Within PBE+U, trigonal VMnO₂F₄ (P3₁) is found to have a cell length a of 5.223 Å and a lattice parameter c of 13.34 Å. Within r²SCAN+D3(BJ), rhombohedral CdCl₂ (R3̄m) (-1.5% biaxial strain parallel to (0001)) is found to have a cell length a of 3.784 Å, a lattice parameter c of 17.64 Å, a crystal density of 4.174 g cm⁻³, an avg. NN distance rNN of 2.631 Å, a shortest Cl–neighbor distance in the first coordination shell of 2.631 Å and a distance from chlorine to the furthest atom in its first coordination sphere of 2.631 Å. Experiment gives unstrained CdCl2 (R-3m) a = 3.846, c = 17.479 Å and a density of 4.05 g/cm³ (given as relative density). Within PBE+D3(BJ), orthorhombic SiS₂ ([010] axis strained uniaxially by -0.75%) is found to have a cell length a of 5.422 Å, a lattice parameter b of 9.474 Å, a lattice parameter c of 5.522 Å, a crystal density of 2.159 g cm⁻³, an avg. NN distance rNN of 2.140 Å and a shortest Si–neighbor distance in the first coordination shell of 2.140 Å. Experimentally, SiS2 (Ibam) has a = 5.564 Å (structure determination, on the paper's own axes). Experimentally, unstrained SiS2 (Ibam) has a density of 2020 kg/m³ (298 K). orthorhombic TaBiBa₂O₆ (Pmm2) was studied in GGA-PBEsol, where its cell length a equals 4.050 Å, its lattice parameter b equals 7.961 Å, its lattice parameter c equals 5.385 Å, its crystal density equals 7.274 g cm⁻³ and its avg. NN distance rNN equals 2.124 Å.